formula & space group & method & volume [Å³ per atom] & measured \\
\hline
AgTaO3 (silver tantalate) & Pnma & DFT (r2SCAN) & 12.1 & AgTaO3 (R3c): volume 12.10 Å³/atom (diffraction) \\
CeNiGeN & P4/nmm & DFT (r2SCAN) & 15.3 & - \\
Cs2Hg3Se4 & Ibam & DFT-PBE & 34.8 & - \\
Br (elemental bromine) & Cmce & r²SCAN+rVV10 & 30.5 & volume 32.57 Å³/atom (123 K, diffraction) \\